DFT results

Crystal, Symmetry, Case, Theory, Remark, ω_max(Γ) [1/cm], expt.
Cd₃HgZn₄Se₈, R3m, -, Stillinger-Weber (force field), without LO-TO splitting, 321, -
In₂AlP₃, Imm2, on the lattice of In2AlAs3, PET-OMat-S+D3(BJ) (machine-learned potential), without LO-TO splitting, 362, -
Cs₂Hg₂Se₃, C2/m, -, PET-OMAD-S (machine-learned potential), without LO-TO splitting, 186, -
UO₂H₂, R3̄m, -, SevenNet-l3i5+D3(BJ) (machine-learned potential), without LO-TO splitting, 897, -
RbClF₆, R3̄m, -, DFT-PBEsol, without LO-TO splitting, 608, -
vacancy-ordered double perovskite Rb₂PtCl₆, Fm3̄m, +0.5% biaxial strain in the (001) plane, DFT-r2SCAN, without LO-TO splitting, 338, -
La₃Pt₂CuIn₃, P6̄2m, -, SevenNet-l3i5 (machine-learned potential), without LO-TO splitting, 134, -
ZnSe, P63mc, -2.4% uniaxial strain along [11-20], DFT-r2SCAN, without LO-TO splitting, 249, "unstrained ZnSe (zincblende, F-43m): highest zone-centre phonon 207 cm⁻¹ (Raman scattering)"
Ac₂OH₄, R3̄m, -, DFT-PBEsol, without LO-TO splitting, 1283, -
Ba₂TiPbO₆, P4/mmm, -, MACE-MPA-0 (machine-learned potential), without LO-TO splitting, 643, -
Ti₄Si₂CN, P3̄m1, -, DFT-HSE06, without LO-TO splitting, 672, -
Na₂GeN₂, C2/m, -, DFT-PBEsol, without LO-TO splitting, 949, -
Pt₇Al₃, C2/m, -, EAM (force field), without LO-TO splitting, 292, -
Fe₅PtNi₂, I4/mmm, -, PET-OMat-S (machine-learned potential), without LO-TO splitting, 274, -
Hg₂ZnO₃, Cmc2₁, -, SevenNet-l3i5 (machine-learned potential), without LO-TO splitting, 485, -
Hf2ZrNi4As4, I-42m, -, DFT-PBEsol, without LO-TO splitting, 273, -